When monoclinic lutetium iron hafnium oxide LuFe2HfO6 (Pc) is calculated with r2SCAN+U, the largest local moment is 3.94 μ_B, the net magnetization is 0.00 T and the ferromagnetic stabilization energy relative to the lowest competing magnetic order is -81.4 meV per magnetic atom.

We ran r2SCAN on rhombohedral lithium manganese fluoride LiMnF3 (R3) and found that its largest local moment is 4.20 μ_B, its net magnetization is 0.52 T and its ferromagnetic stabilization energy relative to the lowest competing magnetic order is -12.3 meV per magnetic atom.

When α-CrO(OH) (R3m) is calculated with r2SCAN, the largest local moment is 2.39 μ_B, the net magnetization is 0.00 T and the ferromagnetic stabilization energy relative to the lowest competing magnetic order is -11 meV per magnetic atom.

As measured, BaFeO2F (6H hexagonal perovskite, P63/mmc) has an ordered moment of 3.32 μB (for Fe, 300 K, neutron powder diffraction). When BaFeO2F (Pma2) is calculated with r2SCAN, the largest local moment is 3.69 μ_B, the net magnetization is 0.00 T and the ferromagnetic stabilization energy relative to the lowest competing magnetic order is -307 meV per magnetic atom.

We ran r2SCAN on VIrAs (Pnma) and found that its largest local moment is 2.01 μ_B, its net magnetization is 0.00 T and its ferromagnetic stabilization energy relative to the lowest competing magnetic order is -193 meV per magnetic atom.

We ran PBE on hexagonal CeHSe (P6_3/mmc) and found that its largest local moment is 0.85 μ_B, its net magnetization is 0.21 T, its abs((N_↑ − N_↓)/(N_↑ + N_↓)) at EF is 100 % and its ferromagnetic stabilization energy relative to the lowest competing magnetic order is 7 meV per magnetic atom.

We ran r2SCAN on orthorhombic actinium manganese oxide Ac2Mn2O7 (Cmcm) (remark: the magnetic order is undecided) and found that its largest local moment is 2.38 μ_B, its net magnetization is 0.00 T and its ferromagnetic stabilization energy relative to the lowest competing magnetic order is -20 meV per magnetic atom.

When GaCrSe3 (C2/m) is calculated with PBE, the largest local moment is 2.77 μ_B, the net magnetization is 0.00 T and the ferromagnetic stabilization energy relative to the lowest competing magnetic order is -12 meV per magnetic atom.

When AgRuF8 (P4/nmm) is calculated with PBE, the largest local moment is 1.10 μ_B, the net magnetization is 0.12 T, the abs((N_↑ − N_↓)/(N_↑ + N_↓)) at EF is 90 % and the ferromagnetic stabilization energy relative to the lowest competing magnetic order is 0.0 meV per magnetic atom.

When SrReO3 (Pnma) is calculated with r2SCAN, the largest local moment is 1.48 μ_B and the net magnetization is 0.55 T.

We ran PBE on tetragonal ScFePd2 intermetallic (I4/mmm) and found that its largest local moment is 3.03 μ_B and its abs((N_↑ − N_↓)/(N_↑ + N_↓)) at EF is 61 %.

We ran r2SCAN+U on K3MoF6 (Fm-3m) (remark: the magnetic order is undecided) and found that its largest local moment is 1.73 μ_B, its net magnetization is 0.19 T and its ferromagnetic stabilization energy relative to the lowest competing magnetic order is 0.0 meV per magnetic atom.

When tetragonal Mn2Cu4GaAl intermetallic (P4/mmm) is calculated with r2SCAN, the largest local moment is 3.78 μ_B, the net magnetization is 0.87 T, the abs((N_↑ − N_↓)/(N_↑ + N_↓)) at EF is 6 % and the ferromagnetic stabilization energy relative to the lowest competing magnetic order is 73 meV per magnetic atom.

In experiments on Sr2LaMn2O7 (bilayer Ruddlesden-Popper, tetragonal, type-A AFM, I4/mmm), the ordered moment is 2.63 μB (for Mn, 20 K, single crystal neutron diffraction). We ran r2SCAN on tetragonal strontium lanthanum manganese oxide Sr2LaMn2O7 (I4mm) (remark: the magnetic order is undecided) and found that its largest local moment is 2.97 μ_B, its net magnetization is 0.55 T, its abs((N_↑ − N_↓)/(N_↑ + N_↓)) at EF is 100 % and its ferromagnetic stabilization energy relative to the lowest competing magnetic order is 2 meV per magnetic atom.

When CsLi2FeF6 (Immm) is calculated with r2SCAN+U, the largest local moment is 4.11 μ_B, the net magnetization is 0.00 T and the ferromagnetic stabilization energy relative to the lowest competing magnetic order is -2 meV per magnetic atom.

We ran PBE on monoclinic Gd2Si2O7 (C2/m) and found that its largest local moment is 6.80 μ_B, its net magnetization is 0.00 T and its ferromagnetic stabilization energy relative to the lowest competing magnetic order is -4 meV per magnetic atom.

When cubic titanium vanadium fluoride TiVF6 (Fm-3m) is calculated with r2SCAN, the largest local moment is 1.99 μ_B, the net magnetization is 0.00 T and the ferromagnetic stabilization energy relative to the lowest competing magnetic order is -2 meV per magnetic atom.

When hexagonal lithium europium arsenide LiEuAs (P6_3/mmc) is calculated with PBE, the largest local moment is 6.81 μ_B, the net magnetization is 1.23 T, the abs((N_↑ − N_↓)/(N_↑ + N_↓)) at EF is 100 % and the ferromagnetic stabilization energy relative to the lowest competing magnetic order is 20 meV per magnetic atom.

When orthorhombic nickel cobalt iron oxide NiCoFeO4 (Imma) is calculated with HSE06, the largest local moment is 4.00 μ_B and the net magnetization is 0.49 T.

We ran r2SCAN on monoclinic sodium tungsten fluoride NaWF4 (C2/c) and found that its largest local moment is 0.48 μ_B, its net magnetization is 0.00 T and its ferromagnetic stabilization energy relative to the lowest competing magnetic order is -101 meV per magnetic atom.

When orthorhombic TaCo2Ni intermetallic (Ama2) is calculated with r2SCAN (remark: the magnetic order is undecided), the largest local moment is 1.26 μ_B, the net magnetization is 0.00 T, the abs((N_↑ − N_↓)/(N_↑ + N_↓)) at EF is 0.0 % and the ferromagnetic stabilization energy relative to the lowest competing magnetic order is -1.7 meV per magnetic atom.

We ran r2SCAN on orthorhombic strontium vanadium manganese boride SrVMnB6 (Imm2) and found that its largest local moment is 2.23 μ_B, its net magnetization is 0.00 T, its abs((N_↑ − N_↓)/(N_↑ + N_↓)) at EF is 0.0 % and its ferromagnetic stabilization energy relative to the lowest competing magnetic order is -11 meV per magnetic atom.

We ran r2SCAN on rhombohedral Gd2Ru6Zn11 intermetallic (R-3m) and found that its largest local moment is 7.11 μ_B, its net magnetization is 0.44 T and its abs((N_↑ − N_↓)/(N_↑ + N_↓)) at EF is 19 %.

When monoclinic Li2Fe2OSe3 (Pc) is calculated with r2SCAN, the largest local moment is 3.30 μ_B, the net magnetization is 0.00 T and the ferromagnetic stabilization energy relative to the lowest competing magnetic order is -429 meV per magnetic atom.

When Fe2Be3Zn (P63/mmc) is calculated with PBE, the largest local moment is 2.15 μ_B, the net magnetization is 0.79 T, the abs((N_↑ − N_↓)/(N_↑ + N_↓)) at EF is 15 % and the ferromagnetic stabilization energy relative to the lowest competing magnetic order is 102 meV per magnetic atom.

When 9R hexagonal perovskite CsCoF3 is calculated with r2SCAN+U, the largest local moment is 2.64 μ_B, the net magnetization is 0.00 T and the ferromagnetic stabilization energy relative to the lowest competing magnetic order is -14 meV per magnetic atom.

When Co3FeS8 (R-3) is calculated with r2SCAN, the largest local moment is 1.06 μ_B, the net magnetization is 0.21 T, the abs((N_↑ − N_↓)/(N_↑ + N_↓)) at EF is 100 % and the ferromagnetic stabilization energy relative to the lowest competing magnetic order is 72 meV per magnetic atom.

We ran r2SCAN on rhombohedral manganese titanium nitride MnTi4N5 (R-3m) and found that its largest local moment is 3.88 μ_B, its net magnetization is 0.00 T, its abs((N_↑ − N_↓)/(N_↑ + N_↓)) at EF is 0.0 % and its ferromagnetic stabilization energy relative to the lowest competing magnetic order is -34 meV per magnetic atom.

When NaMnH3 (P4/mmm) is calculated with r2SCANh, the largest local moment is 3.54 μ_B, the net magnetization is 0.00 T and the ferromagnetic stabilization energy relative to the lowest competing magnetic order is -64 meV per magnetic atom.

When cubic sodium barium iridium oxide NaBa2IrO6 (Fm-3m) is calculated with r2SCAN, the largest local moment is 0.72 μ_B, the net magnetization is 0.00 T, the abs((N_↑ − N_↓)/(N_↑ + N_↓)) at EF is 0.0 % and the ferromagnetic stabilization energy relative to the lowest competing magnetic order is -15.5 meV per magnetic atom.

When CoPd2 (Immm) is calculated with r2SCAN, the largest local moment is 2.28 μ_B, the net magnetization is 0.77 T, the abs((N_↑ − N_↓)/(N_↑ + N_↓)) at EF is 59 % and the ferromagnetic stabilization energy relative to the lowest competing magnetic order is 71 meV per magnetic atom.

We ran PBE on EuIr2Si2 (I4/mmm) and found that its largest local moment is 6.62 μ_B, its net magnetization is 0.92 T, its abs((N_↑ − N_↓)/(N_↑ + N_↓)) at EF is 45 % and its ferromagnetic stabilization energy relative to the lowest competing magnetic order is 2 meV per magnetic atom.